DFT results

Crystal; Symmetry; Case; Method; Remark; Result; observed
CaCo2Si2; -; (100) film, about 10 Å thick; DFT (PBEsol); -; "lattice constant a 3.845 Å; lattice constant b 9.812 Å; mean distance to the nearest neighbour 2.371 Å; height between the outermost atoms 7.904 Å"; -
monoclinic MgZnO2; Pm, monoclinic; H_O (site 2 of 6), 1 in 16; r2SCAN meta-GGA; -; "calculated widest gap near the Fermi level 2.721 eV; calculated gap between filled and empty levels 0.000 eV"; MgZnO2 (alloy, P63mc): band gap 4.5 eV (film)
orthorhombic Al4PAsSb2; Amm2, orthorhombic; Si_P, 1 in 4; r2SCAN meta-GGA; -; "calculated widest gap near the Fermi level 1.009 eV; calculated gap between filled and empty levels 0.000 eV"; -
rhombohedral Ag4GeSb3Te8; R-3m, rhombohedral; V_Ag^0 (site 2 of 2), 32-atom cell; r2SCAN meta-GGA; -; "mean outward shift of the defect site's first shell of neighbours 0.018 Å; largest shift of a host atom 0.199 Å"; -
rhombohedral Ba4SiGe; R-3m, rhombohedral; -; r2SCAN meta-GGA; -; volume 43 Å³ per atom; -
tetragonal Ca2ScPd3; P4/mmm, tetragonal; -; optB86b-vdW; -; density of states within about 0.2 eV of the Fermi level 0.576 states/eV per atom; -
orthorhombic Ti3Ru2NiGa2Al; Amm2, orthorhombic; -; DFT (PBEsol); -; "reflectance at 589 nm 57.50 %; refractive index at 589 nm 3.572; extinction coefficient at 589 nm 3.566; refractive index at 193 nm 1.239; extinction coefficient at 193 nm 2.069"; -
tetragonal CaY8; I4/mmm, tetragonal; -; PET-MAD-S 1.6 (machine-learned potential); without LO-TO splitting; highest zone-center phonon 164 cm⁻¹; -
CuAlTe2; I-42d; Ta substituting for Al, 1 in 8; HSE06 hybrid DFT; -; "calculated widest gap near the Fermi level 1.235 eV; calculated gap between filled and empty levels 1.235 eV; net spin moment of the cell 2 μB; largest spin moment on one atom 1.322 μB"; undoped CuAlTe2 (I-42d): band gap 2.18 eV (single crystal, 80 K, absorption edge from transmission and reflection)
RhIn6; P4/mmm; -; r2SCAN meta-GGA; -; density of states within about 0.4 eV of the Fermi level 0.446 states/eV per atom; -
(0001) rhombohedral Sc4RhNi2 surface; R-3m, rhombohedral; 7.2 Å film; r2SCAN meta-GGA; -; calculated band gap 0.0 eV; -
orthorhombic Nb6AgHg3; Amm2, orthorhombic; -; HISS; -; volume 19 Å³ per atom; -
ScNbGe; -; thin film exposing the (001) face, about 7 Å thick (on the ordered crystal's own axes), with As for the outermost Sc; HSE06 hybrid DFT; doubtful; work function 4.4 eV; -
YUO4; I41/amd; -; HSE06 hybrid DFT; -; largest spin moment on one atom 0.886 μB; -
cubic ScZrGa4; F-43m, cubic; Ti_Zr, 1 in 4; MS1; -; density of states within about 0.4 eV of the Fermi level 0.410 states/eV per atom; -
Cs2SnPbSe6; P1; -; HSE06 hybrid DFT; doubtful: it relaxed to a cell whose proportions differ from the given one's by over 8%; calculated band gap 1.4 eV; -
Zr3TiNb2Sb2; I4mm; -; WC; doubtful: it includes the strain energy of another functional's geometry; energy of mixing from Ti2NbSb and Zr2NbSb in the P4/mmm structure 21.45 meV/atom; -
B2 WMo; Pm-3m, cubic; V_W^0, 32-atom cell; HSE06 hybrid DFT; -; density of states within about 0.4 eV of the Fermi level 0.437 states/eV per atom; -
cubic VPd3; Pm-3m, cubic; Sr_V, 1 in 8; HSE06 hybrid DFT; -; "density of states within about 0.4 eV of the Fermi level 0.618 states/eV per atom; spin polarisation near the Fermi level 42.86 %; net spin moment of the cell 12.3 μB; largest spin moment on one atom 2.174 μB"; -
tetragonal ScHfPt6; P4/mmm, tetragonal; -; DFT (PBEsol); -; density of states within about 0.4 eV of the Fermi level 0.441 states/eV per atom; -
trigonal Y2H2ClI3; P3m1, trigonal; -; MS1; -; "calculated widest gap near the Fermi level 3.496 eV; calculated gap between filled and empty levels 3.496 eV"; -
orthorhombic HfZr3Bi4; Pmmn, orthorhombic; V_Zr^0 (next to 6 Bi, 1 Hf and 3 Zr), 32-atom cell, from the pure elements; r2SCAN meta-GGA; -; formation energy 2.2 eV; -
trigonal CuRu11Ir15Co9; P31m, trigonal; -; HSEsol; -; "density of states within about 0.4 eV of the Fermi level 0.684 states/eV per atom; spin polarisation near the Fermi level 4.13 %; largest spin moment on one atom 2.251 μB"; -
orthorhombic RhPtAl2; Cmmm, orthorhombic; V_Rh^0, 32-atom cell, from the pure elements; r2SCAN meta-GGA; -; formation energy 2.3 eV; -
(1 0 1) tetragonal Ca5Pd4Ag surface; P4/mmm, tetragonal; 6.9 Å film; r2SCAN meta-GGA; -; "mean distance to the nearest neighbour 2.841 Å; distance between the film's outermost nuclei 6.432 Å; shortest distance between two atoms 2.763 Å"; -
(1 0 0) orthorhombic ZnGeO3 surface; Pnma, orthorhombic; 7.6 Å film; DFT (PBEsol); -; ionization energy 6.7 eV; -
Ca2MgAsSb; Cmc21; (100) surface, 6.6 Å film; r2SCAN+D3(BJ); -; calculated band gap 0.6 eV; -
rhombohedral Ti3TaWC5; R3m, rhombohedral; Ti_Ta^0, 40-atom cell; HSE06 hybrid DFT; -; density of states within about 0.4 eV of the Fermi level 0.226 states/eV per atom; -
tetragonal W4Cr5; I4/mmm, tetragonal; -; DFT (PBEsol); -; "density of states within about 0.2 eV of the Fermi level 0.616 states/eV per atom; shear modulus (Hill average) 139.0 GPa; Young's modulus (Hill average) 359.9 GPa; elastic constant C11 503.8 GPa; elastic constant C12 180.8 GPa; elastic constant C13 187.0 GPa"; -
monoclinic Ga2Al2NP3; Cm, monoclinic; -; PET-OMAD-S+D3(BJ) (machine-learned potential); -; bulk modulus 103 GPa; -
triclinic NbSeSI2; P-1, triclinic; -; OFR2; -; electron effective mass 1.26 electron masses; -
Au6Si; P4/mmm; neutral Si vacancy, 28-atom cell, Si-rich; MACE-MPA-0 (machine-learned potential); -; formation energy 0.6 eV; -